When zinc at the aluminum position (ZnAl) in AlMoN2Ta2 (P4/nmm) (1 in 8) is calculated with MACE-MPA-0 (machine-learned potential), the substitutional energy is 0.5 eV.
We ran PET-OMat-S (machine-learned potential) on Mo9Ta3W4 (Pm-3m) and found that its E_form is -0.1 eV/atom.
We ran HSEsol on a neutral N interstitial in Mg2Sc6C (Fm-3m) (36-atom cell) (remark: doubtful: the average over energy may be far from the value at the Fermi level itself, and can even change the other way) and found that its DOS within ~0.4 eV of E_F is 0.646 states/eV per atom.
When MoNb3W2 (P4mm) is calculated with HSE06, the calculated band-gap energy is 0.0 eV.
When a film, in (100) orientation, of MoTaW (about 13 Å thick) is calculated with r²SCAN, the work function is 4.2 eV.
We ran LDA on AsTeU (P4/nmm) and found that its average volume per atom is 23 Å3/atom. Measurements on it find a volume of 25.36 Å³/atom (diffraction).
When hafnium at the tantalum position (HfTa) in Al3CoTa2 (R-3m) (1 in 8) is calculated with r²SCAN+SOC, the DOS within ~0.4 eV of E_F is 0.713 states/eV per atom.
We ran PET-OMat-S (machine-learned potential) on the (11-20) AlAuHf surface (P-6m2) (8.8 Å film) and found that its surface energy γ is 1.6 J m⁻².
When Au2CuLa (Cmcm) is calculated with GGA-PBEsol, the average volume per atom is 21 Å3/atom.
When OSc3Zn (Pm-3m) is calculated with LDA, the DOS within ~0.4 eV of E_F is 0.520 states/eV per atom.
We ran r²SCAN on Sc4HfZr3Ir4Co4 (P-43m) and found that its net magnetic moment μ is 0.3 μB/atom.
We ran r²SCAN+SOC on Cu substituting for Pt in NbRuPt2 (P4/mmm) (6.25% Cu) and found that its DOS within ~0.4 eV of E_F is 0.525 states/eV per atom.